Formula; Space group; Functional; Remark; Bulk elastic modulus [GPa]; experiment
MnSr2SO6; Fm-3m, No. 225; PBEsol; not the ground state; 156; -
ScYSbAsO8; I-4m2, No. 119; MACE-MPA-0 (machine-learned potential); -; 140; -
CsN3 (cesium azide); P4/mmm, No. 123; SevenNet-l3i5+D3(BJ) (machine-learned potential); -; 17; CsN3 (I4/mcm): bulk modulus = 18 GPa (powder, 295 K, synchrotron XRD in a diamond anvil cell)
Zn4SnSe5; I4/mmm; PBEsol; -; 71; -
CdMg4Se5; R3m, No. 160; PET-MAD-S 1.6 (machine-learned potential); -; 48; -
In6CdZn2Y3; C2/m, No. 12; MACE-MPA-0 (machine-learned potential); -; 55; -
Mo2Ta3; R-3m, No. 166; HISS; -; 243; -
Rh2Cr; P6_3/mmc, No. 194; HSE06; -; 280; -
GeSnS2; C2/m, No. 12; PBEsol; -; 59; -
CoV3Hf2; R-3m, No. 166; SevenNet-0 (machine-learned potential); -; 162; -
IrCo5Sc2B4; Cmmm, No. 65; PET-OMat-S (machine-learned potential); -; 223; -
In3PAs2; Cmc2_1, No. 36; PBEsol; -; 58; -
Cu5AuPt2; I4/mmm, No. 139; PBEsol; -; 198; -
Na4KF5; R-3m, No. 166; PBEsol; -; 44; -
Cu2Ba3O5; Immm, No. 71; PBEsol; -; 100; -
Al4Cr; Im-3m, No. 229; vdW-DF3-opt1; -; 91; -